Computed values

According to PET-MAD-S 1.6 (machine-learned potential), PdNi2S4 (#65) (at 12 GPa) has a softest optical mode frequency at q = 0 (negative if unstable) of 102.6 1/cm.
According to MACE-MPA-0+D3(BJ) (machine-learned potential), Sc2GaN3 (I4/mmm) (+2% biaxial strain in the (001) plane, other dimensions held) has a strain energy per atom of 11.07 meV atom⁻¹ and an average in-plane stress (tensile positive) of 7.723 GPa.
When V2Zn2O7 (C2/c) is measured, the static permittivity is 9.67 (polycrystal, microwave dielectric measurement). According to DFT (PBEsol), alpha-V2Zn2O7 (#15) has an ε(0) of 10.
According to DFT (PBEsol), Sn5SiO12 (#8) has an electron effective mass of 0.30 m0.